We ran HSE06 on Ag₂CdGeTe₄ in I4̄2m and found that its calculated widest gap near the Fermi level is 0.572 eV and its calculated gap between filled and empty levels is 0.572 eV.

When Ga₄Al₂AsSb₅ in P1 is calculated with HSE06, the calculated widest gap near the Fermi level is 0.596 eV and the calculated gap between filled and empty levels is 0.596 eV.

We ran r2SCAN-L on Sr₂MgS₃ in P3̄m1 and found that its calculated widest gap near the Fermi level is 2.804 eV and its calculated gap between filled and empty levels is 2.804 eV.

We ran PBE0 on ordered CuGa₀.₅Al₀.₅Te₂ in I4̄2m and found that its calculated widest gap near the Fermi level is 1.810 eV and its calculated gap between filled and empty levels is 1.810 eV. In the lab, CuGa0.5Al0.5Te2 (alloy, I-42d) shows a band gap of 1.65 eV (film, optical absorption).

We ran PBEsol on Se substituting for O (Se_{O}) (site 6 of 8) in V₃GaO₈ in P1 (1 in 24) (remark: doubtful) and found that its calculated widest gap near the Fermi level is 0.287 eV.

When a neutral Al antisite on the As site (Al_{As}) in ordered Al₀.₇₅Ga₀.₂₅Sb₀.₇₅As₀.₂₅ in R3m (32-atom cell) is calculated with PBEsol (remark: doubtful: the moment doesn't fit the electron count, so bands are partly filled on this k-mesh), the calculated widest gap near the Fermi level is 0.203 eV and the calculated gap between filled and empty levels is 0.000 eV.

When a neutral Se-site vacancy (V_{Se}) (2-fold site) in Al₅As₃Se₃ in Pm (33-atom cell) is calculated with HSE06, the calculated widest gap near the Fermi level is 1.950 eV and the calculated gap between filled and empty levels is 1.950 eV.

We ran HSE06 on Sr₂ScSbO₆ in C2/m and found that its calculated widest gap near the Fermi level is 5.682 eV and its calculated gap between filled and empty levels is 5.682 eV.

We ran HSE06 on Na substituting for Si (Na_{Si}) (site 2 of 3) in orthorhombic barium disilicide (1 in 16) and found that its calculated widest gap near the Fermi level is 0.350 eV, its calculated gap between filled and empty levels is 0.350 eV, its net spin moment of the cell is 1 μB and its largest spin moment on one atom is 0.160 μB. Experimentally, undoped BaSi2 (orthorhombic BaSi2 type, Pnma) has a band gap of 1.3 eV (300 K, indirect).

We ran DSH on Ti substituting for Zn (Ti_{Zn}) (site 2 of 2) in 4H-zinc sulfide in P6₃mc (1 in 16) (remark: doubtful) and found that its calculated widest gap near the Fermi level is 2.440 eV. As measured, undoped ZnS (4H, P63mc) has a band gap of 3.85 eV.

We ran r2SCAN50 on neutral H at an interstitial site (Hᵢ) in Ga₄Al₃P₃As₄ in Cm (28-atom cell) (remark: doubtful: the run may have ended in a false, metastable or unconverged electronic or spin state) and found that its calculated widest gap near the Fermi level is 1.595 eV, its calculated gap between filled and empty levels is 0.000 eV, its net spin moment of the cell is 0.500 μB and its largest spin moment on one atom is 0.056 μB.

When Ag substituting for Zn in Au2ZnAt4 in P-42m (1 in 4) is calculated with r²SCAN, the calculated widest gap near the Fermi level is 0.537 eV and the calculated gap between filled and empty levels is 0.000 eV.

When a neutral Se-site vacancy (V_{Se}) (next to 2 Ti and 1 Zr) in Zr₂TiSn₂Se₁₀ in C2/m (30-atom cell) is calculated with LDA, the calculated widest gap near the Fermi level is 0.243 eV and the calculated gap between filled and empty levels is 0.000 eV.

We ran TPSSh on Y₂Sc₃In₂N₇ in R3m and found that its calculated widest gap near the Fermi level is 1.371 eV and its calculated gap between filled and empty levels is 1.371 eV.

We ran vdW-DF-cx on a neutral Cd antisite on the Zn site (Cd_{Zn}) (next to 3 S and 1 Se) in Cd₃Zn₃S₂Se₄ in P3m1 (48-atom cell) and found that its calculated widest gap near the Fermi level is 0.703 eV and its calculated gap between filled and empty levels is 0.703 eV.

When a neutral Ga-site vacancy (V_{Ga}) (site 2 of 3) in InGa₃Al₃P₇ in R3m (42-atom cell) is calculated with r²SCAN (remark: doubtful), the calculated widest gap near the Fermi level is 1.094 eV.

When Cl substituting for I (Cl_{I}) in gold(I) iodide in Fddd (1 in 16) is calculated with DD-r2SCANH, the calculated widest gap near the Fermi level is 3.117 eV and the calculated gap between filled and empty levels is 3.117 eV.

When a neutral S-site vacancy (V_{S}) in ordered Mg₀.₅Cd₀.₅S₀.₅Te₀.₅ in I2₁2₁2₁ (32-atom cell) is calculated with SCAN+rVV10, the calculated widest gap near the Fermi level is 1.566 eV and the calculated gap between filled and empty levels is 1.566 eV.

When Cs4Ag2PBi in Amm2 is calculated with GW (G0W0 from r2SCAN), the calculated widest gap near the Fermi level is 1.723 eV and the calculated gap between filled and empty levels is 1.723 eV.

We ran HSE06 on a neutral Sb vacancy in GaAlNSb in Cc (40-atom cell) and found that its calculated widest gap near the Fermi level is 0.526 eV, its calculated gap between filled and empty levels is 0.526 eV, its net spin moment of the cell is 1 μB and its largest spin moment on one atom is 0.099 μB.

We ran HSE06 on Zn substituting for Hg (Zn_{Hg}) (site 2 of 2) in ordered Cd₀.₂₅Hg₀.₇₅Te in P4̄m2 (1 in 12) and found that its calculated widest gap near the Fermi level is 0.394 eV and its calculated gap between filled and empty levels is 0.394 eV.

When Ta substituting for Lu in Lu2Sn2O7 in Fd-3m (1 in 8) is calculated with DD-PBE0, the calculated widest gap near the Fermi level is 3.414 eV and the calculated gap between filled and empty levels is 3.414 eV.

When In₃GaAl₂P₆ in Cm is calculated with N12-SX, the calculated widest gap near the Fermi level is 2.317 eV and the calculated gap between filled and empty levels is 2.317 eV.

We ran PBEsol on Ta substituting for Zr (Ta_{Zr}) in MgZrIrAl in F4̄3m (1 in 8) (remark: doubtful: the moment doesn't fit the electron count, so bands are partly filled on this k-mesh) and found that its calculated widest gap near the Fermi level is 0.877 eV and its calculated gap between filled and empty levels is 0.000 eV.